Computed values

formula, symmetry, theory, volume [Å^3/atom], experiment
monoclinic La24Al7RhO48, Cm, DFT-HSE06, 15.6, -
monoclinic silver hexathiohypodiphosphate, P2_1/c, r2SCAN+rVV10, 20.6, volume 20.92 Å³/atom (diffraction)
tetragonal ScNi4Ge2, P4_2/mnm, DFT-r2SCAN, 13.2, -
monoclinic AgHg12Cd11O24, C2/m, r2SCANh, 15.6, -
triclinic Y6Bi17PtO36, P1, DFT-r2SCAN, 17.3, -
CsCl-type TiBe, -, DFT-r2SCAN, 12.6, -
Au6CdZn3, P21/m, DFT-r2SCAN, 16.6, -
La2CuSi2, C2/m, DFT-r2SCAN, 23.0, -